Computed values

When KNbO3 (potassium metaniobate) in Amm2, No. 38 is calculated with HSE06, the calculated bandgap energy is 3.42 eV.
When MgRh2Zn in Fm-3m is calculated with PBEsol, the ρ(300 K) is 6.6 μΩ·cm.
When TlLuSe2 in R-3m is calculated with r2SCAN+rVV10, the net magnetization is 0.00 μB per atom.
When ordered Na0.75Li0.25F in R-3m, No. 166 is calculated with r2SCAN, the average volume per atom is 11.1 Å³ per atom.
We ran HSE06 on CuThNTe in P4/nmm and found that its calculated lowest direct bandgap is 1.89 eV.
When LaPbSbO6 in P312, No. 149 is calculated with HSE06, the calculated lowest direct bandgap is 3.94 eV, the mass density is 7.04 g/cm^3 and the decomposition energy (negative if stable) is 8 meV per atom.
We ran a calculation of effective masses (r2SCAN on HSE06's structure, without spin-orbit coupling) on LaGeSbO6 in P312, No. 149 and found that its mean hole effective mass m_h* is 3.50 mₑ, its m*_DOS,e is 0.50 mₑ, its smallest principal value of the conduction-band effective mass tensor is 0.47 mₑ, its maximum directional electron effective mass is 0.60 mₑ, its vertical energy gap from the conduction band edge to the next band up is 0.98 eV and its m*_DOS,h is 12.31 mₑ.
We ran r2SCAN on Sc2O3HF in Pm, No. 6 and found that its net magnetization is 0.00 μB per atom.
When Pb2SiSe4 in P2/c, No. 13 is calculated with r2SCAN, the m*_DOS,e is 1.63 mₑ, the smallest principal value of the conduction-band effective mass tensor is 0.65 mₑ, the maximum directional electron effective mass is 2.33 mₑ, the vertical energy gap from the conduction band edge to the next band up is 0.59 eV, the m*_DOS,h is 1.32 mₑ and the minimum eigenvalue of the hole effective-mass tensor is 0.13 mₑ.
When AsOCl (arsenic(III) oxychloride) in P21, No. 4 is calculated with r2SCAN, the heat of formation is -1.09 eV atom⁻¹.
We ran linear response in PBEsol on Ta2LiS4 in P-3m1, No. 164 and found that its λ is 0.45.
When Mg3Hg4Sn in P4/mmm is calculated with r2SCAN, the heat of formation is -0.12 eV atom⁻¹.
When dolomite-type BaSnB2O6 is calculated with r2SCAN+rVV10, the heat of formation is -2.66 eV atom⁻¹.
We ran r2SCAN on tetragonal Pb2CsCl5 and found that its electronic contribution to the dielectric constant is 3.79.
When PdV2 in P4/nmm, No. 129 is calculated with r2SCAN, the mass density is 8.29 g/cm^3, the decomposition energy (negative if stable) is -4 meV per atom, the E_coh is 4.68 eV atom⁻¹ and the density of states at the Fermi level is 0.78 per eV per atom.
We ran PBEsol, quasi-harmonic to first order on LaYB4C4 in P4/m and found that its direction-averaged linear CTE at 300 K from PBEsol is 5.8 ppm/K, its mean linear CTE (300–1000 K, PBEsol) is 7.2 ppm/K, its average Grüneisen parameter at 300 K (PBEsol) is 1.18 and its thermal pressure coefficient αK_T at 300 K (PBEsol) is 2.66 MPa/K.
When YB2C in Pmma is calculated with r2SCAN, the net magnetization is 0.00 μB per atom.
When ordered Cs0.5Li0.5I in Cmc21, No. 36 is calculated with G0W0 with spin-orbit coupling, the calculated bandgap energy is 6.14 eV.
When TlGaTe2 (thallium gallium ditelluride) in I4/mcm, No. 140 is calculated with derived from perturbation theory for the dielectric response (r2SCAN), the maximum principal refractive index n_max is 3.53 and the average transverse effective charge of thallium is 2.54 e.
We ran HSE06 on BiNaRb2F6 in Fm-3m, No. 225 and found that its average volume per atom is 18.7 Å³ per atom. Experimentally, it has a volume of 18.24 Å³/atom (diffraction).
We ran derived from a calculation of effective masses (r2SCAN on HSE06+D3's structure, without spin-orbit coupling) on ZrS2 in P-3m1 and found that its r2SCAN mean in-plane electron effective mass m_e* is 0.52 mₑ.
When Ru3CeC in Pm-3m, No. 221 is calculated with r2SCAN, the ρ(300 K) is 16.3 μΩ·cm.
When Pb3In10Te3 in P4/mmm, No. 123 is calculated with r2SCAN+rVV10, the current spin polarisation (positive for majority spin) is 0.0 %, the rms group velocity of electrons at the Fermi energy is 9.76 10⁵ m/s, the minimum plasma energy ħω_p over all directions is 2.25 eV, the resistivity–mean free path product is 19.3 10⁻¹⁶ Ω m², the ρ_0λ along the optimal transport axis is 14.2 10⁻¹⁶ Ω m² and the ρλ along the worst axis is 69.6 10⁻¹⁶ Ω m².
When YNi3Ge2 in P6/mmm is calculated with r2SCAN, from the Fermi surface, the average unscreened plasma frequency is 4.59 eV.